1. LaYAl2O6 [P4/mmm]: GGA-PBE calculated bandgap energy 3.15 eV
2. InAlS3 [P6_3/mmc], at a pressure of 6 GPa: PET-OMat-S (machine-learned potential) atomic volume 19.7 Å3/atom
3. Li2CuBi [Fm-3m], at 8 GPa: PET-MAD-S 1.6 (machine-learned potential) lowest q = 0 optical phonon frequency ν_opt (minus sign if imaginary) 59.77 cm⁻¹
4. RuCoAl2 [P4/mmm], P4/mmm chemical order, 67% hetero-pairs: MACE-MPA-0 (machine-learned potential) energy relative to the P4/mmm ordering with 33% unlike pairs -18.33 meV per atom
5. ordered NiS0.5Se0.5 [P-6m2], at a pressure of 1.5 GPa: PET-MAD-S 1.6 (machine-learned potential) (remark: without LO-TO splitting) highest phonon wavenumber at q = 0 (without LO–TO splitting) 253 cm⁻¹
6. ordered Ta0.5Nb0.5P [P3m1]: SCAN calculated bandgap energy 0.00 eV
7. Ti3Nb2VN6 [Amm2], +1.5% biaxial strain in the (001) plane: PET-OMat-S (machine-learned potential) strain energy per atom 8.067 meV per atom, average of the two in-plane principal stresses (tension taken as positive) 8.396 GPa
8. Ge2Si [Pmn21], -4.5% uniaxial strain along [001]: DFT-LDA applied uniaxial stress (σ > 0 for tension) -4.208 GPa
9. K2Li2AsBr [R3m], at a pressure of 1 GPa: HSEsol calculated bandgap energy 0.87 eV
10. FeCoCu [P3m1]: MACE-MPA-0 (machine-learned potential) E_f 0.09 eV per atom
11. SnZn3S4 [Cmmm]: SevenNet-l3i5 (machine-learned potential) lowest q = 0 optical phonon frequency ν_opt (minus sign if imaginary) -95.95 cm⁻¹
12. Al3O4 [Imma]: r2SCAN meta-GGA atomic volume 9.5 Å3/atom
13. LiCuIBr [R3m]: GGA-PBE me* 0.24 m₀
14. KSbS2 [C2/c], [001]–[010] shear strain: +2.25%: GGA-PBE hole eff. mass (directional harmonic avg.) 0.986 m₀
15. SbGaAs2 [P3m1]: PBE+D3(BJ) volumetric mass density 5.097 g/cm^3, mean nearest-neighbor separation 2.538 Å, lattice parameter a 3.967 Å, c-axis length 8.159 Å, first-shell ⟨d⟩ at the As site 2.573 Å
16. CsPbBrCl2 perovskite [P4/mmm]: MACE-MPA-0 (machine-learned potential) atomic volume 39.9 Å3/atom
17. BeCo [Pm-3m]: GGA-PBE net magnetization 0.17 μ_B/atom
18. Zr3Si3N8 [R3]: PET-OMAD-S (machine-learned potential) E_f -1.24 eV per atom
19. Ru5Pt3Ni2 [P2/m]: MACE-MPA-0 (machine-learned potential) E_f 0.12 eV per atom
20. cubic double perovskite Sr2MnMoO6: r2SCAN meta-GGA atomic volume 12.5 Å3/atom; vs observed: Sr2MnMoO6 (P21/c): volume 12.81 Å³/atom (diffraction)
21. La4Ni3O10 [I4/mmm]: GGA-PBEsol (remark: doubtful) maximum local spin moment 0.110 μ_B
22. AuMgPt4 [P-6]: optB88-vdW calculated bandgap energy 0.00 eV
23. Ba2ZrPbO6 [P4/mmm]: SevenNet-l3i5 (machine-learned potential) Hill-averaged shear modulus GH 73.28 GPa, polycrystalline Young's modulus (Hill) 184.2 GPa, C11 241.8 GPa, C12 69.81 GPa, C13 69.67 GPa, C33 234.3 GPa
24. Mo (molybdenum) [Fm-3m]: GGA-PBE atomic volume 16.0 Å3/atom; vs observed: Mo (Im-3m): volume 15.59 Å³/atom (diffraction)